DFT results

At the SCAN level, europium silver copper arsenide (Eu2AgCuAs2) (P-6m2) (remark: doubtful) shows a DOS within ~0.2 eV of E_F of 0.545 states/eV per atom and an electron spin polarization in an energy window around E_F of 99.58 %.
According to DFT (PBE), hcp Cu has a DOS within ~0.2 eV of E_F of 0.328 states/eV per atom and an average v_F of 10.10 10⁵ m/s.
At the DFT (PBE) level, TlGaPAs (P3m1) (-1% uniaxial strain along [0001]) (remark: doubtful) shows a DOS within ~0.2 eV of E_F of 0.040 states/eV per atom.
According to DFT (PBE), NaNbNCl (P-6m2) (remark: doubtful: the k-mesh, or the interpolation on it, may be too coarse) has a DOS within ~0.2 eV of E_F of 0.506 states/eV per atom.
According to r2SCAN meta-GGA, bismuth titanium aluminum oxide (Bi2TiAlO6) (P4/mmm) has a DOS within ~0.2 eV of E_F of 0.290 states/eV per atom.
At the DFT (PBE) level, NiFe5Pt2 intermetallic (Cmmm) shows a DOS within ~0.2 eV of E_F of 0.881 states/eV per atom, an electron spin polarization in an energy window around E_F of -53.46 % and a maximum atom-resolved spin moment of 2.761 Bohr magnetons.
According to DFT (PBE), strontium zirconium niobium oxide (Sr2ZrNbO6) (P4/mmm) (at 4.5 GPa) has a DOS within ~0.2 eV of E_F of 0.206 states/eV per atom.
At the DFT-LDA level, strontium zirconium palladium silicide (SrZrPd4Si4) (P4mm) shows a DOS within ~0.2 eV of E_F of 0.534 states/eV per atom.
According to DFT (PBEsol), cadmium indium tin antimonide (CdIn2SnSb4) (Cm) (+1.5% biaxial strain in the (001) plane, other dimensions held) (remark: doubtful) has a DOS within ~0.2 eV of E_F of 0.058 states/eV per atom and a strain energy of 4.419 meV/atom.
According to DFT (PBEsol), lead zirconium niobium oxide (Pb2ZrNbO6) (P4mm) has a DOS within ~0.2 eV of E_F of 0.280 states/eV per atom.
According to PBE+SOC, rock-salt TaN has a DOS within ~0.2 eV of E_F of 0.407 states/eV per atom.
At the DFT (PBE) level, indium silver oxide (InAgO) (P4/mmm) shows a DOS within ~0.2 eV of E_F of 0.170 states/eV per atom and an average v_F of 6.633 10⁵ m/s.
At the r2SCAN meta-GGA level, Ni2PAs (P-6m2) (+2% biaxial strain in the (0001) plane) shows a DOS within ~0.2 eV of E_F of 0.473 states/eV per atom.
At the DFT (PBEsol) level, Sn5Si2C3 (Cm) (on the lattice of Ge5Si2C3) (remark: doubtful) shows a DOS within ~0.2 eV of E_F of 0.321 states/eV per atom.
At the DFT (PBEsol) level, Hf3Ge2 (P4/mbm) (-3% biaxial strain in the (110) plane) shows a DOS within ~0.2 eV of E_F of 0.651 states/eV per atom, a strain energy of 28.62 meV/atom and a mean in-plane stress (negative in compression) of -8.590 GPa.
According to DFT (PBEsol), face-centered cubic Pd has a DOS within ~0.2 eV of E_F of 2.123 states/eV per atom, an average v_F of 2.946 10⁵ m/s, a Hill-averaged shear modulus G_H of 54.46 GPa, an aggregate Young's modulus Y (VRH) of 150.1 GPa, a second-order elastic constant C11 of 246.6 GPa and a second-order elastic constant C12 of 184.2 GPa. In experiments on it, the shear modulus is 48 GPa (polycrystal, 298 K), the Young's modulus is 113 GPa (polycrystal, 291 K, cast, static or longitudinal vibrations), the C11 is 226.51 GPa (single crystal, 220 K) and the C12 is 176.1 GPa (0 K, low-temperature limit).